PbCd6HgSe8 (space group Pm) by GLLB-SC => computed bandgap energy 0.9 eV
W2MoReS8 (space group Cm), +2% biaxial strain in the (100) plane, other dimensions held by GFN1-xTB (tight binding) => computed bandgap energy 0.0 eV
LaSb3O8 (space group Cm) by HSE06@PBE => computed bandgap energy 2.6 eV
TaNbSb2O10 (space group Pm) by PBE => computed bandgap energy 1.1 eV
GdGaAl2O6 (space group Cm) by PBEsol => computed bandgap energy 2.7 eV
cesium arsenide (space group Fm-3m) by HSE06 => computed bandgap energy 1.3 eV
GeWO5 (space group I4mm), on the lattice of SnWO5 by PBE => computed bandgap energy 0.8 eV
HYO2 (space group Pmn2_1) by WC => computed bandgap energy 4.7 eV
CdGeP2 (space group R3m), +1.5% biaxial strain in the (0001) plane by PBEsol => computed bandgap energy 0.0 eV; vs experimental value: unstrained CdGeP2 (I-42d): band gap = 1.8 eV (0 K)
RbYS2 (space group R-3m), +1% biaxial strain in the (11-20) plane by HSE06@PBE => computed bandgap energy 3.4 eV; vs experimental value: RbYS2 (R-3m): band gap = 4.04 eV (doped, band edge in photoluminescence excitation)
ReSSe (space group R3m) by MS2 => computed bandgap energy 0.0 eV; vs experimental value: ReSSe (alloy, P-1): optical gap = 1.39 eV (exciton peak in optical absorption)
YTlBr4 (space group Cmmm), +2.25% uniaxial deformation along [001] by GW (G0W0@PBE) => computed bandgap energy 4.8 eV
antimony trisulfide (space group R-3m), biaxially strained by -1.5% in the (0001) plane by LDA (VWN) => computed bandgap energy 0.2 eV; vs experimental value: unstrained Sb2S3 (Pnma): band gap = 1.78 eV (direct)
GaBNAs (space group P3m1) by LDA => computed bandgap energy 0.0 eV
RbSbF6 (space group R-3), +1.2% biaxial strain in the (10-10) plane by AM05 => computed bandgap energy 4.4 eV
GeSi2O6 (space group C222), +0.8% uniaxial deformation along [001] by PBEsol => computed bandgap energy 4.4 eV
MgZn2O3 (space group P6_3mc) by revPBE => computed bandgap energy 1.4 eV; vs experimental value: MgZn2O3 (alloy, P63mc): band gap = 3.99 eV (film, optical transmission)
vanadium pentoxide (space group C2/c), in the unit cell of Nb2O5 by LDA => computed bandgap energy 2.0 eV; vs experimental value: V2O5 (Pmmn): band gap = 2.17 eV (n-type, bulk oxide)
VSnO4 (space group Cmmm) by PBEsol => computed bandgap energy 0.0 eV
Co2Pt2PdNi (space group C2/m), -1% biaxial strain in the (001) plane by WC => computed bandgap energy 0.0 eV
ilmenite-type magnesium metasilicate by HSE06@PBE => computed bandgap energy 8.1 eV; vs experimental value: MgSiO3 (enstatite, Pbca): band gap = 8.8 eV (300 K, normal-incidence specular reflectance)
Pb3SnTi2O9 (space group Cm) by LDA => computed bandgap energy 2.2 eV
tungsten sulfoselenide (space group P-6m2) by HSE06@PBE => computed bandgap energy 1.0 eV; vs experimental value: WSeS (P3m1): optical gap = 1.84 eV (film, 1 layer, photoluminescence band centre)
Ge2SiC (space group P-6m2), pressurized to 2 GPa by HSE06 => computed bandgap energy 0.0 eV
HfSSe (space group C2/m) by GW (G0W0@PBE) => computed bandgap energy 1.1 eV
IrAl3 (space group R-3m) by LAK => computed bandgap energy 0.0 eV
stannite copper cadmium germanium selenide (space group I-42m) by PBEsol0 => computed bandgap energy 1.1 eV; vs experimental value: band gap = 1.2 eV (tetragonal stannite, single crystal, 300 K, optical absorption)
SiGe (space group P63mc), -1.5% biaxial strain in the (11-20) plane by HSE06 => computed bandgap energy 0.6 eV; vs experimental value: Si0.5Ge0.5 (alloy, amorphous): optical gap = 1.43 eV (film, hydrogenated a-Si,Ge:H, about 50 at.% Ge, magnetron sputtered, Tauc plot)
TaCrN2 (space group Pmm2), in the unit cell of TaWN2 by RPBE => computed bandgap energy 0.0 eV
HfTaNb2C4 (space group C2/m) by PBEsol => computed bandgap energy 0.0 eV
wurtzite GaSb (space group P63mc) by optB88-vdW => computed bandgap energy 0.0 eV; vs experimental value: GaSb (P63mc): band gap = 0.84 eV (nanostructure, monochromated valence EELS onset)
Pt4TiSi3 (space group Pm) by PBE => computed bandgap energy 0.0 eV